According to PBEsol, ZrSnS4 (P-4m2, #115) (remark: doubtful) has a N(E) within ~0.2 eV of EF of 0.110 states/eV per atom.

According to HSE06, Cd3MgCo2O6 (P31m, #157) (remark: not the ground state) has a maximum spin magnetic moment on a single atom of 2.682 Bohr magnetons.

According to PBE, SrTiO3 (Amm2, #38) (biaxial ε∥ = -2%, (010) plane) has a V/N of 12 Å³/atom. In experiments on unstrained SrTiO3 (Pm-3m), the volume is 11.91 Å³/atom (diffraction).

According to PBE, Ta3AlC2 MAX phase (-1% uniaxial strain parallel to [1-100]) has an avg. transverse strain εT of 0.229 %.

According to r2SCANh, Ba2TiSnO6 (Pmm2) (+0.75% biaxial strain in the (001) plane) has a computed minimum direct energy gap of 3.534 eV.

At the PBE+D3 level, cuprite Cu2O shows a frequency of the lowest Γ-point optical mode (negative values denote imaginary frequencies) of 57.58 cm⁻¹.

According to PBE, TiPt2NiSi4 (Pm, #6) (-1% uniaxial strain parallel to [010]) has a V/N of 15 Å³/atom.

At the r2SCAN level, BAlAs2 (P-3m1, #164) shows a frequency of the lowest Γ-point optical mode (negative values denote imaginary frequencies) of -260.9 cm⁻¹.

At the PET-OMat-S (machine-learned potential) level, MgZnMo2O8 (P2, #3) (remark: without LO-TO splitting) shows a highest-frequency Γ mode without LO–TO splitting of 814 cm⁻¹.

At the PBE level, NaLaZr2O6 (Cmmm, #65) shows a modulus of rigidity (Hill average) of 86.82 GPa, an E_VRH of 217.1 GPa, a Hill-averaged Poisson ratio of 0.250, a longitudinal sound speed in the polycrystalline material of 7.027 km s⁻¹, an isotropic aggregate VS of 4.056 km s⁻¹ and a ΘD (elastic) of 558.2 K.

At the PET-OMat-S (machine-learned potential) level, Rh3Ge (Pm-3m, #221) (lattice parameters set to Pd3Ge values) shows a longitudinal sound speed in the polycrystalline material of 4.780 km s⁻¹, an isotropic aggregate VS of 2.444 km s⁻¹ and a ΘD (elastic) of 329.2 K.

At the PBE level, MoP (P-6m2, #187) (-3% uniaxial strain parallel to [11-20]) shows a frequency of the lowest Γ-point optical mode (negative values denote imaginary frequencies) of 396.4 cm⁻¹.

At the AM05 level, Pb2SnTiS6 (Amm2, #38) (under an applied pressure of 4 GPa) shows a V/N of 22 Å³/atom.

According to PBEsol, InGaSb2 (P3m1, #156) (remark: doubtful: it includes the strain energy of another functional's geometry) has a ΔHf of -0.1 eV/atom.

At the LDA level, TaWMoP3 (P-6, #174) shows a V/N of 14 Å³/atom.

At the r2SCAN level, Sc2TaNbAg4 (Pmm2, #25) shows a V/N of 18 Å³/atom.

According to LAK, CoPb2TeO6 (Fm-3m) (remark: not the ground state) has a computed energy band gap of 0.0 eV.

According to PBE+D4, Ga3AlPAs3 (R3m, #160) (biaxial ε∥ = +2%, (0001) plane) has a computed energy band gap of 0.6 eV.

At the HSE06@PBE level, InGa3P4 (Cm, #8) (biaxial ε∥ = +1.2%, (100) plane) shows a computed energy band gap of 1.8 eV.

According to PET-OMat-S (machine-learned potential), Nb3MoO6 (R3, #146) has a c11 of 218.1 GPa, a c12 of 210.4 GPa, a c13 of 203.9 GPa, a c33 of 297.9 GPa and a c44 of 130.0 GPa.

At the PBEsol level, Hf2N (P42/mnm, #136) shows a length of lattice vector a of 5.288 Å, a unit-cell parameter c of 3.221 Å, a crystallographic density Dx of 13.68 g/cm3, an average nearest-neighbor distance ⟨dNN⟩ of 2.209 Å, a minimum distance from Hf to its nearest neighbors of 2.209 Å and a d_max from Hf to its first coordination shell of 2.221 Å.

At the HSE06@PBE level, Zn2SSe (R3m, #160) shows a computed minimum direct energy gap of 2.579 eV.

At the PBEsol level, InGa2Al3N6 (P3m1) (-3% uniaxial strain along [0001]) shows a length of lattice vector a of 3.222 Å, a unit-cell parameter c of 15.18 Å, a crystallographic density Dx of 5.099 g/cm3, an average nearest-neighbor distance ⟨dNN⟩ of 1.910 Å, a minimum distance from N to its nearest neighbors of 1.856 Å and a d_max from N to its first coordination shell of 2.151 Å.

According to PBEsol, Al2PAs (F-43m, #216) has a V/N of 22 Å³/atom.

At the PBE0@PBE level, Ga3AlO6 (Cm, #8) shows a computed energy band gap of 5.2 eV. Experimentally, Al0.5Ga1.5O3 (alloy, monoclinic beta, C2/m) has a band gap of 5.15 eV (film, XPS energy loss onset).

At the PBE+D3(BJ) level, TaMoSe4 (P-6m2, #187) shows a V/N of 21 Å³/atom.

According to PBE, BaGe (Cmcm, #63) (+1% uniaxial strain parallel to [001]) (remark: doubtful) has a Fermi velocity averaged over the Fermi surface of 3.062 10⁵ m/s.

At the HSE06@PBE level, a 2D sheet of SnSSe shows a computed energy band gap of 1.7 eV.

At the PET-OMAD-S (machine-learned potential) level, MnP-type PtSi shows a V/N of 15 Å³/atom. When it is measured, the volume is 14.79 Å³/atom (diffraction).

According to SevenNet-0 (machine-learned potential), Sn3Si2GeSe12 (P1, #1) has a V/N of 30 Å³/atom.

According to PBE, TiTaSi4 (F222, #22) (uniaxial ε_[100] = -2.4%, ε⊥ = 0) has a N(E) within ~0.2 eV of EF of 0.275 states/eV per atom, a strain energy per atom of 10.27 meV/atom and a σ_uniaxial (tensile > 0) of -9.488 GPa.

According to PBE, Ce2SnSiO8 (I-4m2) (-1% biaxial strain in the (110) plane) (remark: without LO-TO splitting) has a highest-frequency Γ mode without LO–TO splitting of 837 cm⁻¹.